First-principles data

When Sc3AlN4 in I4/mmm (-1% biaxial strain in the (001) plane) is calculated with vdW-DF-cx, the mean atomic volume is 10.5 Å^3/atom.
When Y₄PNS₂ in No. 10 is calculated with PET-OMat-S (machine-learned potential), the bulk elastic modulus is 97 GPa.
We ran SCAN on YScAl2N4 in P2/m (+3.6% biaxial strain in the (001) plane, other dimensions held) and found that its calculated E_g is 1.08 eV.
We ran TASK on Ga₅N₄Sb in No. 44 (fixed Ga₅N₄As cell) and found that its average DOS within approximately ±0.2 eV of the Fermi level is 0.083 states/eV per atom.
When Pd₂GeSi in No. 99 is calculated with LDA, the calculated E_g is 0.00 eV.
When ZnIn2S2Se2 in P1 is calculated with PBEsol+D3, the electron band mass is 0.13 m_0.
When TiTaC in No. 160 is calculated with mBEEF, the calculated E_g is 0.00 eV.
We ran PBEsol on HfTi₃C₂N₂ in No. 123 and found that its second-order elastic constant C33 is 611.0 GPa, its second-order elastic constant C44 is 189.0 GPa, its polycrystalline Poisson's ratio ν (Hill average) is 0.203, its polycrystalline P-wave velocity is 8.467 km s⁻¹, its shear sound speed (polycrystalline) is 5.169 km s⁻¹ and its elastic-constant Debye temperature T_D is 782.9 K.
When CdPtSn₂O₆ in No. 65 is calculated with optB88-vdW, the average DOS within approximately ±0.2 eV of the Fermi level is 0.079 states/eV per atom.
In the lab, LaTaO4 (P21/c) shows a highest zone-centre phonon of 832 cm⁻¹ (polycrystal, 97.5% dense, infrared reflectivity fit). When LaTaO₄ (lanthanum tantalate) in No. 36 is calculated with HSE06 (remark: without LO-TO splitting), the maximum zone-center phonon frequency (no LO-TO splitting) is 845 cm⁻¹.
When Cd₂Zn₂S₃Te in No. 156 (fixed Mg₂Zn₂S₃Te cell) is calculated with PBE0, the calculated lowest direct band-gap energy E_dir is 1.190 eV.
When Na₂PdF₆ in No. 164 (at 5 GPa) is calculated with PBEsol, the lowest zone-center optical phonon frequency (negative if imaginary) is -123.6 cm⁻¹, the ⟨ε_∞⟩ is 2.795, the n_avg (long-wavelength limit, mean over directions) is 1.672 and the birefringence n_∥ − n_⊥ relative to the optic axis is -0.124.
When Ge₃CO₈ in No. 1 (fixed Si₃CO₈ cell) is calculated with HISS, the lowest zone-center optical phonon frequency (negative if imaginary) is 12.60 cm⁻¹.
We ran r2SCAN on Na2PbGeCl6 in R3 and found that its electron band mass is 0.94 m_0.
We ran r2SCAN on AgSeF₆ in No. 225 and found that its crystal density is 3.506 g cm⁻³, its average nearest-neighbor distance ⟨d_NN⟩ is 1.916 Å, its unit-cell parameter a is 8.291 Å and its average distance from the Se site to its 6 nearest neighbors is 1.864 Å.
We ran r2SCAN on PbB₂S₄ in No. 97 and found that its crystal density is 4.376 g cm⁻³, its average nearest-neighbor distance ⟨d_NN⟩ is 2.096 Å, its unit-cell parameter a is 7.237 Å, its lattice constant c is 5.174 Å and its mean S–neighbor distance (2 nearest neighbors) is 1.932 Å.